MS2 gives VCu in P4/mmm (on the lattice of VPt) a DOS near E$_F$ (about ±0.2 eV) of 1.241 states/eV per atom and a mean Fermi speed of 3.185 10⁵ m/s.

PBEsol predicts that tetragonal Ti$_2$Pt$_2$AlSb in I$\bar{4}$2d, #122 has an elastic tensor component C$_{33}$ of 213.4 GPa, an elastic tensor component C$_{44}$ of 74.91 GPa, a Poisson's ratio ν$_H$ in the Hill approximation of 0.317, a v$_L$ (polycrystal) of 4.975 km s⁻¹, an aggregate shear-wave velocity V$_S$ of 2.573 km s⁻¹ and a Debye temperature from elastic wave velocities of 324.1 K.

In experiments on unstrained InS (orthorhombic, Pnnm), the smallest direct gap is 2.58 eV (single crystal, 10 K, optical absorption). HSE06 predicts that InS in Pnnm (+0.5% biaxial strain in the (001) plane) has a computed minimum direct energy gap of 2.517 eV.

MACE-MPA-0 (machine-learned potential) gives MoCoSi in P-62m a V/N of 12.4 Å³/atom.